Calculated properties

Au2Ba3Ge2 [Immm] was studied in r2SCAN, where its electric field gradient (EFG) V_zz at germanium nuclei equals 4.80 ×10²¹ V/m², its germanium electric field gradient (EFG) asymmetry parameter equals 0.55, its absolute value of eQV_zz/h at the germanium nucleus equals 22.7 MHz and its maximum germanium nuclear quadrupole resonance (NQR) frequency equals 3.70 MHz.
TiAsSe [Immm] was studied in r2SCAN, where its reflectance at 450 nm equals 53 %, its reflectance at 550 nm equals 48 %, its reflectance at 633 nm equals 50 % and its reflectance at 650 nm equals 51 %.
Ba2GeS4 [Ama2] was studied in r2SCAN+rVV10, where its mean atomic volume equals 29 Å^3/atom. Measurements on Ba2GeS4 (Pnma) find a volume of 26.92 Å³/atom (diffraction).
KNa3Zn2Ge2 [Pm] was studied in r2SCAN, where its colour parameter L* equals 75, its a* coordinate in CIELAB color space equals -3, its b* equals -1 and its CIELAB chroma C* equals 3.
Zn4Cu4Sc [I4/mmm] was studied in r2SCAN, where its electric field gradient (EFG) V_zz at scandium nuclei equals -2.40 ×10²¹ V/m², its scandium electric field gradient (EFG) asymmetry parameter equals 0.00, its absolute value of eQV_zz/h at the scandium nucleus equals 12.8 MHz, its maximum scandium nuclear quadrupole resonance (NQR) frequency equals 2.73 MHz, its electric field gradient (EFG) V_zz at copper nuclei equals -1.56 ×10²¹ V/m² and its copper electric field gradient (EFG) asymmetry parameter equals 0.27.
CsMn5Se8 [C2/m] was studied in r2SCAN, where its formation energy per atom equals -0.9 eV atom⁻¹.
AlGaV6 [Amm2] was studied in r2SCAN, where its net spin moment equals 0.0 μ_B/atom.
Within r2SCAN, AgPd3O6 [Cmmm] is found to have a worst-axis ρ_0λ of 62.8 ×10⁻¹⁶ Ω m² and a degree of spin polarization of the current of -56 %.
C10H10BCl2F4Mo [Pmmn] was studied in r2SCAN+rVV10, where its 1s orbital population per H atom (occupied states) equals 0.6, its centroid of the occupied H 1s PDOS (E_VBM = 0) equals -6.56 eV, its 3p orbital population per Cl atom (occupied states) equals 5.4, its centroid of the occupied Cl 3p PDOS (E_VBM = 0) equals -2.22 eV, its 2p orbital population per F atom (occupied states) equals 5.6 and its centroid of the occupied F 2p PDOS (E_VBM = 0) equals -4.13 eV.
Zn3Cs2SiAs4 [C222] was studied in r2SCAN+rVV10 shifted to the HSE06 gap, where its n_∞ equals 2.90, its ε_inf equals 8.42, its index of refraction at 589 nm equals 3.26, its long-wavelength refractive-index anisotropy equals 0.285, its Δn at 589 nm equals 0.508 and its lowest photon energy with direct absorption coefficient α_dir ≥ 1 μm⁻¹ equals 1.92 eV.
Within r2SCAN+U+rVV10, NaFe3Cl9 [Cc] is found to have a maximum sphere-projected spin moment of 3.87 Bohr magnetons, a mean spin-splitting energy over the uppermost 1 eV of the occupied bands of 0.013 eV, an average spin splitting in the lowest 1 eV of unoccupied states of 0.006 eV and an energy of the lowest competing magnetic order relative to the lowest altermagnetic order of -0.4 meV per magnetic atom.
RhMg11Sr [C2/m] was studied in r2SCAN, where its reflectance at 450 nm equals 73 %, its reflectance at 550 nm equals 71 %, its reflectance at 633 nm equals 74 % and its reflectance at 650 nm equals 74 %.
Bi2Na3SbS6 [C2/m] was studied in r2SCAN, where its electron effective mass for density of states calculations equals 0.46 m0, its 300 K effective density of conduction-band states N_C equals 7.9e+18 cm⁻³, its energy distance from the lowest conduction band to the next equals 0.65 eV, its valence-band hole effective mass equals 1.2 m0, its effective hole mass for density of states calculations equals 2.0 m0 and its effective density of states in the valence band at room temperature equals 6.8e+19 cm⁻³.
La2RuPd3Ge4 [P-4m2] was studied in r2SCAN, where its DOS at E_F equals 0.41 per eV per atom.
Within r2SCAN+rVV10 shifted to the HSE06 gap, Bi4PtMg10 [I4/m] is found to have a n_∞ of 4.29, an ε_inf of 18.4, an index of refraction at 589 nm of 4.11, a long-wavelength refractive-index anisotropy of 0.008, a Δn at 589 nm of 0.190 and a lowest photon energy with direct absorption coefficient α_dir ≥ 1 μm⁻¹ of 0.82 eV.
Within HSE06, CaPdAuBi [F-43m] is found to have a calculated band gap including spin-orbit coupling of 0.00 eV.
C20H23N3O6S2 [P1] was studied in r2SCAN+rVV10 shifted to the HSE06 gap, where its n_∞ equals 1.99, its ε_inf equals 3.96, its index of refraction at 589 nm equals 2.65, its long-wavelength refractive-index anisotropy equals 0.791, its Δn at 589 nm equals 2.158 and its lowest photon energy with direct absorption coefficient α_dir ≥ 1 μm⁻¹ equals 1.62 eV.
Na3Ho3HfS8 [R-3m] was studied in r2SCAN, where its energy separation ΔE to the next valence band equals 0.00 eV.
Within r2SCAN, Rh5CuAl6 [Immm] is found to have a worst-axis ρ_0λ of 30.4 ×10⁻¹⁶ Ω m².
TiPd4Pt [C2/m] was studied in r2SCAN, where its avg. Bader vol. (Ti) equals 9.5 Å³, its avg. Bader vol. (Pd) equals 15.6 Å³ and its avg. Bader vol. (Pt) equals 17.6 Å³.
Within r2SCAN+rVV10, In2Se2S [I4_1md] is found to have an electric field gradient (EFG) V_zz at sulfur nuclei of -14.5 ×10²¹ V/m², a sulfur electric field gradient (EFG) asymmetry parameter of 0.46, an absolute value of eQV_zz/h at the sulfur nucleus of 24.4 MHz and a maximum sulfur nuclear quadrupole resonance (NQR) frequency of 12.6 MHz.
Within r2SCAN, Ga3ZnPt4Ca2 [P-4m2] is found to have a DOS at E_F of 0.35 per eV per atom.
PtCs2C2 [P-3m1] was studied in r2SCAN, where its electron effective mass for density of states calculations equals 0.91 m0, its 300 K effective density of conduction-band states N_C equals 2.2e+19 cm⁻³, its energy distance from the lowest conduction band to the next equals 0.00 eV, its valence-band hole effective mass equals 0.47 m0, its effective hole mass for density of states calculations equals 4.9 m0 and its effective density of states in the valence band at room temperature equals 2.7e+20 cm⁻³.
In2Ga2Ge [P4/mbm] was studied in r2SCAN, where its worst-axis ρ_0λ equals 13.7 ×10⁻¹⁶ Ω m².
Ba6SbP3 [P21/m] was studied in r2SCAN+rVV10, where its calculated direct band gap equals 0.78 eV and its calculated band gap including spin-orbit coupling equals 0.75 eV.
Within r2SCAN, ScTi2Cu4 [I4/mmm] is found to have a 3d orbital population per Sc atom (occupied states) of 2.1, a centre of gravity of the occupied Sc 3d states with respect to the Fermi energy of -2.13 eV, a 3d orbital population per Ti atom (occupied states) of 3.0, a centre of gravity of the occupied Ti 3d states with respect to the Fermi energy of -1.39 eV, a 3d orbital population per Cu atom (occupied states) of 9.7 and a centre of gravity of the occupied Cu 3d states with respect to the Fermi energy of -3.36 eV.
BaK2Br6 [P-1] was studied in r2SCAN+rVV10, where its mean atomic volume equals 34 Å^3/atom.
Within r2SCAN, ScRh2Ge [Cmcm] is found to have an unscreened intraband plasma energy of 3.99 eV, a lowest bare plasma energy over all polarisations of 3.48 eV, a lowest bulk plasmon energy of 12.60 eV, a solar absorptivity of the opaque material of 49 %, a visible light transmittance of a 10 nm film of 26 % and a width of the hyperbolic frequency range of 0.00 eV.
Within HSE06, TaNb2O7F [Cmmm] is found to have a calculated electronic band gap of 3.2 eV.
La4Br5Cl [C2/m] was studied in r2SCAN+rVV10, where its worst-axis ρ_0λ equals 86.8 ×10⁻¹⁶ Ω m².
Within r2SCAN, SnRhTi [P6_3/mmc] is found to have a logarithmic volume derivative of the magnetic moment of 6.99 and a K of 158 GPa.
BiYO4 [P2_1/c] was studied in HSE06, where its calculated direct band gap equals 2.33 eV, its calculated band gap including spin-orbit coupling equals 2.30 eV and its calculated lowest direct bandgap including spin-orbit interaction equals 2.36 eV.